First-principles data

Q: What does LDA give for Ni2GaAs (space group Pmn21) (remark: doubtful)?
A: The N(EF) is 0.408 states/eV per atom.

Task: estimate the spline MEAM (force field) result for the β-tungsten (111) surface (5.5 Å film).
Answer: γ_surf 3.14 J/m²
As measured, W (Im-3m) has a mean surface energy of 2.8 J/m² (solid-vapor surface).

Task: estimate the PBE result for the LiSbTe2 (11-20) surface (space group R-3m) (8.5 Å film).
Answer: ionization potential (IP) 4.60 eV

Task: estimate the PET-MAD-S 1.6 (machine-learned potential) result for the TiW2CN2 (11-20) surface (space group P-6m2) (8.6 Å film).
Answer: γ_surf 3.34 J/m²

Q: What does PBEsol give for the iron monoboride (001) surface (space group Pnma) (7.9 Å film)?
A: The mean density of states in a window of roughly ±0.2 eV centred on EF is 0.685 states/eV per atom, the spin polarization P close to the Fermi level is -47.58 % and the largest atomic spin magnetic moment is 1.787 Bohr magnetons.

Q: What does r2SCAN give for the TiMo3C2N2 (11-20) surface (space group P-3m1) (7.1 Å film)?
A: The work function is 3.88 eV.

Q: What does PBE+rVV10L give for CoNiSi4 (space group P4/mmm) (remark: doubtful: it includes the strain energy of another functional's geometry)?
A: The ΔHf is -0.47 eV per atom.

Task: estimate the GW (G0W0 from PBE) result for SnGeSi10 (space group Cm).
Answer: calculated VBM–CBM gap 0.91 eV

Q: What does PET-OMAD-S (machine-learned potential) give for cotunnite-type barium fluoride?
A: The volume is 17.6 Å³/atom.
When BaF2 (Fm-3m) is measured, the volume is 19.86 Å³/atom (diffraction).

Q: What does rVV10 give for a freestanding sheet of InGaSe2 (space group R3m) (1 layer)?
A: The cleavage energy is 0.33 J/m².

Task: estimate the PBE+D3(BJ) result for Cd substituting for Al (site 4 of 4) in Al4As3Sb (space group Cm) (under +1.2% of biaxial strain in the (10-10) plane (on the ordered crystal's own axes), 1 in 16).
Answer: calculated width of the largest electronic gap close to EF 0.660 eV and calculated HOMO-LUMO energy gap ΔEHL 0.000 eV

Q: What does WC give for the zinc-blende ZnS (110) surface (space group F-43m) (3.8 Å film)?
A: The ionization potential (IP) is 6.15 eV.
Measurements on it find an ionisation energy of 7.5 eV ((110) face, photoemission).

Q: What does WC give for titanium monosilicide (space group P63/mmc) (remark: doubtful)?
A: The mean density of states in a window of roughly ±0.2 eV centred on EF is 0.522 states/eV per atom.

Q: What does r2SCAN give for the B1 sodium bromide (001) surface (8.9 Å film) (remark: doubtful: it includes the strain energy of another functional's geometry)?
A: The γ_surf is 0.17 J/m².
Experiment gives it a surface energy of 0.178 J/m² ((001) face, extrapolated to 0 K, cleavage or contact angle).

Q: What does LDA give for a slab cut parallel to the (001) plane of Pt2Ni3Cu (about 12 Å thick ({101} on the underlying tetragonal axes), with Pd for the outermost Ni) (remark: doubtful)?
A: The mean density of states in a window of roughly ±0.2 eV centred on EF is 1.478 states/eV per atom.

Q: What does PBE give for the RbNaHI (110) surface (space group P4mm) (9.2 Å film)?
A: The EA is 1.47 eV.

Task: estimate the MACE-MPA-0 (machine-learned potential) result for Ga substituting for Al in AlN (space group Fm-3m) (1 in 27).
Answer: substitutional energy 2.97 eV

Q: What does PBEsol give for a neutral vacancy (site 2 of 2) in 4H-germanium (space group P63/mmc) (32-atom cell)?
A: The mean outward relaxation of the nearest neighbours around the defect is -0.310 angstrom and the largest host-atom relaxation distance is 0.336 angstrom.

Q: What does PBEsol give for Sn2Si4C3Ge3 (space group Cm)?
A: The ΔHf is 0.44 eV per atom.

Q: What does PBE give for a neutral Mo vacancy in MoRe (space group R-3m) (32-atom cell, Mo-rich)?
A: The formation enthalpy is 2.22 eV.

Task: estimate the EAM (force field) result for Fe6Co5Ni (space group Cmmm).
Answer: B0 178 GPa

Q: What does PET-OMat-S+D3(BJ) (machine-learned potential) give for In substituting for Ge (site 2 of 2) in HfZrGe2O8 (space group C2) (1 in 4)?
A: The substitutional energy is 2.70 eV.

Task: estimate the LDA result for the AlGa2As3 (11-20) surface (space group P3m1) (4.0 Å film).
Answer: calculated VBM–CBM gap 1.70 eV

Task: estimate the PBEsol result for a neutral K-on-Bi antisite in KBi2 (space group Fd-3m) (24-atom cell) (remark: doubtful: the k-mesh, or the interpolation on it, may be too coarse).
Answer: mean density of states in a window of roughly ±0.4 eV centred on EF 0.277 states/eV per atom